{"formula": "ScFeGe", "sg": "P-62m", "xc": "LDA", "density [g/cm³]": 6.705, "mean distance to the nearest neighbour [Å]": 2.491, "lattice constant a [Å]": 6.571, "lattice constant c [Å]": 3.446, "mean distance from the Fe site to its 12 nearest neighbours [Å]": 2.724, "observed": "a = 6.547 Å"}
{"formula": "TaAl", "sg": "P4/mmm", "xc": "revPBE", "calculated band gap [eV]": 0.00, "observed": "TaAl (phase not stated): band gap = 0 eV (metallic, no gap)"}
{"formula": "ordered Mg0.5Zn0.5O", "sg": "P-4m2", "case": "+2% biaxial strain in the (001) plane, other dimensions held", "xc": "SCAN", "calculated smallest direct gap [eV]": 2.354, "observed": "Mg0.5Zn0.5O (alloy, P63mc): band gap = 4.5 eV (film)"}
{"formula": "ordered HgS0.5Te0.5", "sg": "P6_3mc", "xc": "Stillinger-Weber (force field)", "lowest optical phonon at the zone centre (negative if imaginary) [cm⁻¹]": 27.86}